Benchmark for Cu2ZnSnS4 (I-42m)

Density
- calculated, PBEsol: 4.693 g/cm³
- calculated, PBE: 4.46 g/cm³
- calculated, r²SCAN+rVV10: 4.66 g/cm³
- calculated, r²SCANh: 4.6 g/cm³
- calculated, r2SCAN: 4.604 g/cm³
- calculated, HSE06: 4.52 g/cm³
- measured: 4.567 g/cm³ (kesterite, powder, X-ray density, X-ray diffraction)
- measured: 4.54 g/cm³ (kesterite, powder, measured density, not X-ray, direct density measurement)

Lattice constant c
- calculated, r2SCAN: 10.85 Å
- calculated, PBEsol: 10.77 Å
- calculated, HSE06: 10.94 Å
- calculated, PBE: 10.96 Å
- measured: 10.856 Å (single crystal, single-crystal diffraction)
- measured: 10.837 Å (powder X-ray diffraction)
- measured: 10.848 Å (kesterite, powder, X-ray diffraction)

Lattice thermal conductivity at 300 K
- calculated, r2SCAN: 9.805 W/(m K)
- calculated, PET-OMAD-S (machine-learned potential): 10.99 W/(m K)
- calculated, Boltzmann equation in r²SCAN: 9.84 W/(m K)
- calculated, PBEsol: 13.24 W/(m K)
- calculated, PET-OMat-S (machine-learned potential): 8.41 W/(m K)
- calculated, PET-MAD-S 1.6 (machine-learned potential): 7.642 W/(m K)
- measured: 3 W/(m K) (thermal conductivity, 300 K, measured total conductivity of a poor electrical conductor)

Lattice constant a
- calculated, r2SCAN: 5.404 Å
- calculated, PBEsol: 5.375 Å
- calculated, HSE06: 5.432 Å
- calculated, PBE: 5.464 Å
- measured: 5.434 Å (single crystal, single-crystal diffraction)
- measured: 5.427 Å (kesterite, powder, X-ray diffraction)